DFT results

Rh2AuIn (Fm-3m); r2SCAN; site moments (Rh) 0.35 μB; site moments (Au) 0.04 μB
ScFe2Ga (Pmma); r2SCAN; site moments (Sc) -0.28 μB; site moments (Ga) -0.05 μB
MnFeNi14 (P4/mmm); r2SCAN; site moments (Mn) 3.50 μB; site moments (Fe) 3.15 μB
perovskite CaFeO3 (Pnma); r²SCAN+U; site moments (Fe) 3.48 μB [measured: ordered moment = 3.5 μB (for Fe, the larger of two Fe moments, in a spiral model, at 15 K, by neutron diffraction, on a powder)]